Calculated properties

| Formula | Symmetry | System | Functional | Remark | Result | experiment |
|---|---|---|---|---|---|---|
| CoCrS₂Br₂ | - | nanosheet | GGA-PBEsol | doubtful | work function 5.53 eV | - |
| K₂Na₃Ag₃Se₄ | No. 8 | - | HSE06@PBE | - | theoretical smallest direct gap 1.798 eV | - |
| ordered ZnS₀.₅Se₀.₅ | No. 115 | - | r²SCAN | - | formation energy -0.92 eV per atom | - |
| YSc₂AlN₄ | No. 1 | P1 order with 50% unlike pairs | SCAN | doubtful: it includes the strain energy of another functional's geometry | energy relative to the Cm order with 54% unlike pairs 14.18 meV/atom | - |
| In2AlBN4 | P3m1 | at 8 GPa | HSE06@PBE | - | theoretical band gap 1.91 eV | - |
| ordered TiGa₀.₂₅Al₀.₇₅ | No. 47 | - | GGA-PBE | - | lattice constant a 2.825 Å; lattice constant b 5.639 Å; lattice constant c 8.087 Å; density 4.410 g/cm³; mean distance to the nearest neighbour 2.817 Å; shortest distance from Ga to its first shell of neighbours 2.820 Å | - |
| GeBi3SbSe7 | P3m1 | - | HSEsol | doubtful: the step to a band edge, which was taken from another method's bands, may not hold here | theoretical band gap 0.43 eV | - |
| CdHg₂Te₃ | No. 5 | +3% uniaxial strain along [100] | MACE-MPA-0 (machine-learned potential) | - | energy relative to the unstrained cell 2.493 meV/atom; uniaxial stress, positive in tension 0.815 GPa | - |
| AuCrO₂ | No. 12 | - | PET-OMat-S (machine-learned potential) | doubtful: it relaxed to a cell whose proportions differ from the given one's by over 8% | bulk modulus 152 GPa | - |
| ScAlO₃ | No. 8 | +1% biaxial strain in the (100) plane | SevenNet-l3i5+D3(BJ) (machine-learned potential) | - | volume 11.2 Å³ per atom | unstrained ScAlO3 (Pnma): volume 9.30 Å³/atom (diffraction) |
| ordered GaP₀.₅As₀.₅ | No. 216 | - | PBE0@PBE | - | theoretical smallest direct gap 2.549 eV | GaP0.5As0.5 (alloy, F-43m): smallest direct gap 2.04 eV (polycrystal, 1e+17 carriers per cm³, 300 K, electroreflectance) |
| PbZnS2 | P-6m2 | - | rVV10 | doubtful | hole mass (harmonic mean over directions) 1.066 m_e | - |
| AgNO3 | R3c | +2% uniaxial strain along [0001] | MACE-MPA-0+D3(BJ) (machine-learned potential) | doubtful: it relaxed to a cell whose proportions differ from the given one's by over 8% | volume 13.1 Å³ per atom | unstrained AgNO3 (Pbca): volume 12.97 Å³/atom (diffraction) |
| NiPt | No. 187 | - | GGA-PBEsol | - | resistivity times mean free path, ρλ (mean over directions) 5.534 10⁻¹⁶ Ω m²; resistivity times mean free path, ρλ (in the basal plane) 5.293 10⁻¹⁶ Ω m²; resistivity times mean free path, ρλ (along c) 6.089 10⁻¹⁶ Ω m² | - |
| NaScBi₂As₂ | No. 25 | - | r²SCAN | - | theoretical band gap 0.00 eV | - |
| OsRu₃P₈ | No. 12 | - | GGA-PBE | doubtful: it includes the strain energy of another functional's geometry | formation energy -0.60 eV per atom | - |